Computed values

LDA gives trigonal CdZnSeTe (P3m1, #156) (+0.8% axial strain in the [11-20] direction) a calculated band gap Eg of 0.5 eV.
HSE06 predicts that monoclinic CuGaSeTe (Cc, #9) has a calculated band gap Eg of 1.3 eV. Experiment gives CuGaSeTe (I-42d) a band gap of 1.4 eV (film, optical transmittance and reflectance).
PBE gives orthorhombic Sc₂InAl₃N₆ (Amm2, #38) ((001) biaxial strain, ε = +1%) a calculated band gap Eg of 0.7 eV.
revPBE+D3(BJ)+U predicts that LiAuO (I4/mmm) has a calculated band gap Eg of 1.0 eV.
PBE0@PBE gives monoclinic SnSi₅C₆ (Pm, #6) a calculated band gap Eg of 2.4 eV.
HSE06@PBE gives orthorhombic Li₂SrNb₂O₇ (Cmcm, #63) ((001) biaxial strain, ε = -1.5%) a calculated band gap Eg of 3.7 eV.
HSE06@PBE gives a sheet of As2Se3 a calculated band gap Eg of 1.2 eV.
B3LYP predicts that tetragonal Pb₂SnTiO₆ (P4mm, #99) has a calculated band gap Eg of 3.6 eV.
PBE gives La2CrO6 (I-42m) (-0.5% biaxial strain in the (001) plane) a calculated band gap Eg of 2.3 eV. When unstrained La2CrO6 (C2/c) is measured, the band gap is 2.39 eV (powder, diffuse reflectance absorption edge).
rVV10 gives trigonal In₂SeS (P-3m1, #164) (+1% biaxial (0001) strain at constant perpendicular cell length) a calculated band gap Eg of 0.3 eV.
HSE06@PBE predicts that orthorhombic MgZn₃O₄ (Amm2, #38) (-3% axial strain in the [010] direction) has a calculated band gap Eg of 3.0 eV. In the lab, Mg0.25Zn0.75O (alloy, wurtzite, P63mc) shows a band gap of 3.8 eV (film, 300 K, optical absorption).
r2SCAN predicts that B2 MgSc has a calculated band gap Eg of 0.0 eV.
LDA predicts that hcp lanthanum ((0001) biaxial strain, ε = +1%) has a calculated band gap Eg of 0.0 eV. When unstrained La (fcc, Fm-3m) is measured, the band gap is 0 eV (a metal, no gap).
PBE0 predicts that rhombohedral LaYCr₂O₆ (R3, #146) (at 5 GPa) has a calculated band gap Eg of 5.2 eV.
PBEsol predicts that orthorhombic ScAuZn (Cmcm, #63) (keeping the ScPdZn lattice) has a calculated band gap Eg of 0.0 eV.
r2SCAN predicts that rhombohedral GeSi₃C₆ (R3m, #160) (at 8 GPa) has a calculated band gap Eg of 0.0 eV.
r2SCAN predicts that La2WS6 (R-3) (at 1.5 GPa) has a calculated band gap Eg of 0.0 eV.
rVV10 predicts that rock-salt niobium nitride (at 4 GPa) has a calculated band gap Eg of 0.0 eV. In the lab, NbN (δ, cubic, Fm-3m) at ambient pressure shows a band gap of 0 eV (a metal, no gap).
HSE06 gives monoclinic Hg₂ZnTe₃ (C2, #5) (+1% strain along [100], no Poisson relaxation) a calculated band gap Eg of 1.3 eV.
rev-vdW-DF2 gives trigonal W₂SSeTe₂ (P3m1, #156) ((0001) biaxial strain, ε = +3%) (remark: doubtful: the gap is so narrow that the bands may be crossed or inverted) a calculated band gap Eg of 0.1 eV.
PBEsol predicts that an atomically thin sheet of MnGaAlS₄ (+4.5% in-plane uniaxial strain perpendicular to the shortest lattice vector, other dimensions fixed) has a calculated band gap Eg of 0.0 eV.
HSE06 predicts that an atomically thin sheet of HfTiTe₄ has a calculated band gap Eg of 0.0 eV.
PW91 predicts that tetragonal HZO (P-4m2, #115) ((001) biaxial strain, ε = +1.5%) has a calculated band gap Eg of 4.0 eV.
LDA gives tetragonal GeSnSSe (P4/mmm, #123) a calculated band gap Eg of 0.0 eV.